Calculated properties

According to PBE+D3(BJ), SeTeTi (space group P$\bar{6}$m2) (on the lattice of MoSeTe) has a mean nearest-neighbour distance of 2.646 Å and a mean distance between the titanium site and the 6 closest atoms of 2.646 Å. According to GGA-PBEsol, Mo$_2$N$_3$W (space group P$\bar{3}$m1) has a calculated energy gap of 0.00 eV. According to PET-OMAD-S (machine-learned potential), InGa2Sb3 (space group P3m1) (remark: without LO-TO splitting) has a highest-frequency Γ mode without LO–TO splitting of 207 cm-1. According to GGA-PBE, Ruddlesden-Popper strontium orthostannate (space group I4/mmm) (+1.2% biaxial strain in the (100) plane) has an electron effective mass of 0.34 m0. According to PBEsol+D3(BJ), ordered Al$_2$S$_{1.5}$Se$_{1.5}$ (space group P2/m) (remark: doubtful) has an electron effective mass of 0.29 m0. According to GGA-PBEsol, CdCu$_2$O$_4$Sn (space group P$\bar{3}$m1) (at 4 GPa) has a length of lattice vector a of 3.346 Å, a c-axis lattice parameter of 11.50 Å, a theoretical density of 6.291 g/cc, a mean nearest-neighbour distance of 1.887 Å, a minimum first-shell distance around O of 1.744 Å and a longest O–X distance (X = first-shell neighbor) of 1.844 Å. At the LDA level, NbPt$_3$ (space group Pm$\bar{3}$m) shows a lowest optical phonon frequency at Γ (imaginary shown as negative) of 109.2 cm-1. According to HSE06@PBE, MgO$_2$Sn (space group Pm) (at 7.5 GPa) has a calculated energy gap of 1.65 eV. According to GGA-PBE, ordered In$_{0.75}$Ga$_{0.25}$N (space group P3m1) (+1% biaxial strain in the (0001) plane) has a lattice strain perpendicular to the (0001) planes of -0.644 %. According to GGA-PBE, W$_2$Zr (space group Fd$\bar{3}$m) (+0.75% biaxial strain in the (001) plane) has a theoretical density of 13.53 g/cc, a mean nearest-neighbour distance of 2.854 Å, a minimum first-shell distance around W of 2.704 Å, a longest W–X distance (X = first-shell neighbor) of 2.724 Å and a lattice strain perpendicular to the (001) planes of -0.772 %. When unstrained W2Zr (Cu2Mg type, Fd-3m) is measured, the density is 14.31 g/cm³. At the r²SCAN level, In$_2$N$_4$ScY (space group Cm) (+1% biaxial strain in the (100) plane) shows a length of lattice vector a of 10.95 Å, a b of 3.361 Å, a c-axis lattice parameter of 5.767 Å, a theoretical density of 6.658 g/cc, a mean nearest-neighbour distance of 2.304 Å and a minimum first-shell distance around N of 2.232 Å. At the GGA-PBE level, OSTa (space group Cmmm) (at 6 GPa) shows an atomic volume of 15.1 Å3/atom. At the LDA level, Nb$_2$O$_3$Se (space group P3m1) (remark: doubtful: it includes the strain energy of another functional's geometry) shows an enthalpy of formation of -2.12 eV per atom. According to GGA-PBEsol, Ga2PAs (space group P3m1) (-3% biaxial strain in the (0001) plane) (remark: doubtful) has an ε(0) of 13.0. At the r²SCAN level, IrPd$_3$ (space group C2/c) shows a theoretical density of 14.42 g/cc, a mean nearest-neighbour distance of 2.695 Å, a length of lattice vector a of 9.544 Å, a b of 5.524 Å, a c-axis lattice parameter of 4.752 Å and a conventional-cell β of 109.9 °. According to r2SCAN0, ordered YSc$_{0.5}$In$_{0.5}$N$_2$ (space group C2/m) (+2.4% uniaxial strain along [001]) has a calculated E$_g$^dir of 3.538 eV. According to PET-OMat-S (machine-learned potential), ordered Ta$_{0.5}$Nb$_{0.5}$P (space group Pmm2) has a lowest optical phonon frequency at Γ (imaginary shown as negative) of 128.5 cm-1. According to GGA-PBE, ordered InP$_{0.5}$As$_{0.5}$ (space group P3m1) has a compression modulus of 53 GPa. According to LDA, Se$_3$Te (space group P4/mmm) has a lowest optical phonon frequency at Γ (imaginary shown as negative) of 63.43 cm-1. At the GGA-PBE level, ordered Ba$_{0.75}$Ca$_{0.25}$Br$_2$ (space group Pm$\bar{3}$m) shows an orientationally averaged effective hole mass (harmonic average) of 0.934 m0, an arithmetic mean of the Voigt and Reuss shear moduli of 6.60 GPa, a Young's modulus E in the Hill approximation of 18.25 GPa, an elastic tensor component C$_{11}$ of 49.65 GPa and an elastic tensor component C$_{12}$ of 14.13 GPa. At the LDA level, CGeSiSn (space group Cm) (-3% biaxial strain in the (001) plane) shows an atomic volume of 16.8 Å3/atom. At the AM05 level, β-tridymite silica shows an atomic volume of 17.2 Å3/atom. In experiments on SiO2 (P63/mmc), the volume is 15.23 Å³/atom (diffraction). At the GGA-PBEsol level, hcp scandium (space group P6$_3$/mmc) shows an elastic tensor component C$_{13}$ of 29.74 GPa, an elastic tensor component C$_{33}$ of 106.1 GPa, an elastic tensor component C$_{44}$ of 32.36 GPa, a Voigt-Reuss-Hill Poisson ratio ν$_{VRH}$ of 0.250, a polycrystalline longitudinal elastic wave velocity v$_l$ of 5.720 km s⁻¹ and a v$_t$ (polycrystal) of 3.302 km s⁻¹. Experiment gives it a C13 of 29.4 GPa (295 K, measured values compiled by Hearmon), a C33 of 107 GPa (hexagonal, single crystal, 298 K), a C44 of 27.7 GPa (single crystal), a Poisson's ratio of 0.279 (polycrystal, 295 K), a longitudinal speed of sound of 5.57 km/s and a transverse speed of sound of 3.07 km/s (polycrystal, transducer transit time). According to r²SCAN, Ca$_2$Hg$_3$Sn (space group R$\bar{3}$m) (on the lattice of Ca2Hg3Ge) has a calculated energy gap of 0.00 eV. At the GGA-PBEsol level, CoNiO$_2$ (space group P2/m) shows a net magnetization of 0.00 Bohr magnetons per atom. At the GGA-PBE level, NiSn3P4 (space group I-42m) (at 4 GPa) shows a calculated energy gap of 0.00 eV. At the PET-MAD-S 1.6 (machine-learned potential) level, ordered In$_{0.4}$Ga$_{0.2}$Al$_{0.4}$P (space group R3m) shows an enthalpy of formation of -0.52 eV per atom. According to vdW-DF-cx, ordered In$_{0.25}$Ga$_{0.75}$S (space group P3m1) has an orientationally averaged effective hole mass (harmonic average) of 0.425 m0. At the WC level, Co$_3$Pd (space group R$\bar{3}$m) shows a net magnetization of 1.36 Bohr magnetons per atom. According to r²SCAN, La$_2$O$_6$ScTi (space group P4/mmm) (remark: doubtful) has a net magnetization of 0.09 Bohr magnetons per atom. At the GGA-PBE level, As$_4$Ru (space group P2$_1$/c) shows an atomic volume of 19.3 Å3/atom. At the MACE-MPA-0 (machine-learned potential) level, InGaAlN3 (space group P3m1) shows an atomic volume of 12.6 Å3/atom.